Simulation summary

Q: What does DFT (PBEsol) give for the (11-20) surface of Pb3Sn2S2Se3 (space group R-3m, No. 166) (6.4 Å film) (remark: doubtful: it includes the strain energy of another functional's geometry)?
A: The surface energy γ is 0.62 J m⁻².

Q: What does PBE0+D3(BJ)-ATM give for Zn replacing In in ScInSi2O7 (space group C2, No. 5) (1 in 4)?
A: The computed largest Eg near the Fermi energy is 5.074 eV, the computed energy of the lowest unoccupied state relative to the highest occupied state is 0.949 eV, the net spin magnetization integrated over the cell is 1 μB and the maximum atom-resolved spin moment is 0.220 μB.

Task: estimate the HSE06@PBE result for 2H-WTe2 (space group P63/mmc).
Answer: computed band gap 1.23 eV
As measured, WTe2 (1T' monolayer, Pmn21) has a band gap of 0.06 eV (monolayer, film, ARPES).

Task: estimate the DFT (PBEsol) result for ordered CsBr0.5Cl0.5 (space group Fm-3m, No. 225).
Answer: ρ 4.410 g cm⁻³, nearest-neighbor distance averaged over all atoms 3.599 Å, unit-cell parameter a 8.311 Å, average distance from Br to its 8 nearest neighbors 3.599 Å and average distance from Cl to its 8 nearest neighbors 3.599 Å

Q: What does DFT-LDA give for a sheet of Al2TeSe (space group R3m) (2 layers)?
A: The VBM depth below vacuum is 5.40 eV.

Task: estimate the RPBE result for the (010) surface of Ta2O5 (tantalum oxide) (space group Cmmm, No. 65) (6.5 Å film).
Answer: VBM depth below vacuum 5.44 eV

Task: estimate the DFT-LDA result for a slab cut parallel to the (110) plane of intermetallic CuAl (about 10 Å thick, with Bi for the outermost Al).
Answer: computed band gap 0.00 eV

Q: What does DFT (PBEsol) give for the (11-20) surface of MoIr (space group P-6m2) (5.5 Å film)?
A: The nearest-neighbor distance averaged over all atoms is 2.589 Å, the slab thickness d between the centres of the outermost atoms is 3.799 Å and the shortest interatomic distance is 2.584 Å.

Q: What does r2SCAN+D4 give for a neutral Ba self-interstitial in trigonal BaSi2 (space group P-3m1, No. 164) (54-atom cell, Si-rich) (remark: doubtful: it includes the strain energy of another functional's geometry)?
A: The formation enthalpy is 5.31 eV.

Q: What does DFT-LDA give for the (010) surface of PdSn (space group Pnma) (4.0 Å film) (remark: doubtful: it includes the strain energy of another functional's geometry)?
A: The surface energy γ is 1.31 J m⁻².

Task: estimate the DFT (PBEsol) result for ordered W0.5Mo0.5 (space group Cmmm, No. 65).
Answer: unit-cell parameter a 3.141 Å, b lattice parameter 4.449 Å, cell length c 4.450 Å, ρ 14.94 g cm⁻³, nearest-neighbor distance averaged over all atoms 2.723 Å and shortest interatomic distance 2.723 Å

Q: What does r2SCAN+rVV10 give for a neutral missing Zn atom in intermetallic Cu7Zn (space group P2/m, No. 10) (32-atom cell, Zn-rich) (remark: doubtful: it includes the strain energy of another functional's geometry)?
A: The formation enthalpy is 1.28 eV.

Q: What does PBEsol0 give for the (11-20) surface of ordered In0.5Al0.5Sb0.5As0.5 (space group P3m1, No. 156) (19.7 Å film)?
A: The computed band gap is 1.53 eV.

Q: What does PET-OMAD-S (machine-learned potential) give for the (10-10) surface of HfNb2Zr3C3N3 (space group P31m) (9.5 Å film)?
A: The surface energy γ is 2.98 J m⁻².

Task: estimate the MACE-MPA-0 (machine-learned potential) result for a neutral Al vacancy in Ti4CdAlC2 (space group P-6m2) (32-atom cell, from the pure elements).
Answer: formation enthalpy 2.44 eV

Task: estimate the SevenNet-l3i5 (machine-learned potential) result for the (110) surface of rock-salt CdO (15.2 Å film).
Answer: surface energy γ 1.14 J m⁻²
Experiment gives CdO (Fm-3m) a mean surface energy of 0.5 J/m² (rough surface enthalpy from heat of dissolution of powder, heat of solution calorimetry).

Task: estimate the DFT (PBE) result for intermetallic RhCoPtAl3 (space group P4mm, No. 99).
Answer: average DOS within approximately ±0.4 eV of the Fermi level 0.417 states/eV per atom, electron spin polarization in an energy window around EF 13.71 % and maximum atom-resolved spin moment 0.730 μB

Q: What does HSE06@PBE give for the (001) surface of alpha-PbO2-type SnO2 (5.3 Å film)?
A: The E_vac − E_CBM is 6.55 eV.
As measured, SnO2 (P42/mnm) has an electron affinity of 4.9 eV.

Q: What does DFT (PBE) give for the (10-10) surface of wurtzite LiI (11.9 Å film)?
A: The E_vac − E_CBM is 2.17 eV.
Measurements on LiI (Fm-3m) find an electron affinity of 1.4 eV.

Q: What does DFT (PBEsol) give for the (0001) surface of 4H-Cu (space group P63/mmc, No. 194) (6.2 Å film) (remark: doubtful)?
A: The average DOS within approximately ±0.2 eV of the Fermi level is 0.350 states/eV per atom.

Task: estimate the DFT (PBEsol) result for the (110) surface of chalcopyrite AgInSe2 (space group I-42d) (6.4 Å film).
Answer: surface energy γ 0.33 J m⁻²

Q: What does PBE+D3(BJ) give for a sheet of HfTe2 (space group P-3m1) (1 layer)?
A: The average DOS within approximately ±0.2 eV of the Fermi level is 0.294 states/eV per atom.

Q: What does Stillinger-Weber (force field) give for ordered HgS0.125Se0.125Te0.75 (space group Pmm2, No. 25)?
A: The bulk modulus B0 is 45 GPa.

Q: What does DFT (PBE) give for the (100) surface of Pb7S6Se (space group C2/m, No. 12) (8.6 Å film)?
A: The VBM depth below vacuum is 4.68 eV.

Q: What does WC give for Bi replacing Sb (4-fold site) in LaAgSb2 (lanthanum silver antimonide) (space group P4/nmm, No. 129) (25% Bi)?
A: The average DOS within approximately ±0.4 eV of the Fermi level is 0.319 states/eV per atom.

Task: estimate the HSE06 hybrid DFT result for a neutral Sn-on-Se antisite (site 3 of 4) in a sheet of Sn2GeS2Se4 (27-atom cell).
Answer: computed largest Eg near the Fermi energy 0.871 eV and computed energy of the lowest unoccupied state relative to the highest occupied state 0.365 eV

Task: estimate the r2SCAN meta-GGA result for Bi5Sb3 (space group R3m).
Answer: unit-cell parameter a 8.934 Å and cell length c 12.16 Å

Task: estimate the DFT (PBEsol) result for Zr6CO (space group P312, No. 149).
Answer: average DOS within approximately ±0.4 eV of the Fermi level 0.787 states/eV per atom and excess enthalpy over a mechanical mixture of P6322 Zr3O and P6322 Zr3C -26.91 meV/atom

Task: estimate the WC result for the (100) surface of Fe3NiP2 (iron nickel phosphide) (space group Pmn21, No. 31) (5.3 Å film).
Answer: computed band gap 0.00 eV

Q: What does SCAN give for the (001) surface of niningerite (MgS) (15.5 Å film)?
A: The E_vac − E_CBM is 2.31 eV.

Task: estimate the DFT-LDA result for Sn substituting for Sb in a sheet of InSbSe2Te (25% Sn).
Answer: computed energy of the lowest unoccupied state relative to the highest occupied state 0.000 eV

Task: estimate the PBE+D3(BJ) result for a neutral Se-on-S antisite in NbWSSe3 (space group P3m1, No. 156) (24-atom cell).
Answer: average outward breathing displacement of the defect's nearest neighbours 0.029 Å and largest host-atom relaxation distance 0.029 Å